At the r2SCAN level, a (100)-oriented zirconium dodecaboride surface [Fm-3m] shows an adsorption energy E_ads of O at the r2SCAN level of -1.478 eV. According to HSE06, BiO2 [C2/c] has a computed band gap of 2.4 eV. Measurements on it find an optical gap of 2.0 eV (at an unstated temperature). According to r2SCAN, LaRh3Zn2 [P6/mmm] has a modulus of rigidity of 61 GPa and a Young's modulus E of 161 GPa. At the r2SCAN level, a (11-1)-oriented calcium orthotellurate surface [P2_1/c] shows an E_surf of 1.3 J/m2. According to a learned potential, on slabs that it relaxed and DFT didn't, Mn7F16 [P-1] has an average surface energy of the equilibrium crystal shape from slabs relaxed with a machine-learned potential rather than DFT of 0.50 J/m2, an area fraction of the dominant facet family in the Wulff shape (MLIP-relaxed slabs, no DFT relaxation) of 27 %, a Wulff shape flatness (MLIP-relaxed slabs, no DFT relaxation) of 1.4, a Wulff shape elongation (MLIP-relaxed slabs, no DFT relaxation) of 1.02 and a sphericity Ψ of the Wulff construction from slabs optimized with a machine-learned interatomic potential and not with DFT of 0.91. At the r2SCAN level, SnSiS4 [I-4] shows a ρ of 2.98 g/cm3, an E_compound − E_competing phases of 33 meV atom⁻¹ and a cohesive energy per atom of 3.88 eV atom⁻¹. At the r²SCAN+U level, Co10SnGe2O16 [R-3m] shows a heat of formation of -1.5 eV atom⁻¹. At the r²SCAN+U level, Li2NiSnO4 [P2/m] shows a ρ of 5.43 g/cm3 and an E_compound − E_competing phases of 20 meV atom⁻¹.